First-principles data

compound	symmetry	functional	calculated lowest direct bandgap [eV]	experimental value
Pb₂SeTe	I4₁/amd	HISS	0.912	PbSe0.5Te0.5 (alloy, Fm-3m): band gap 0.3 eV (300 K, optical gap)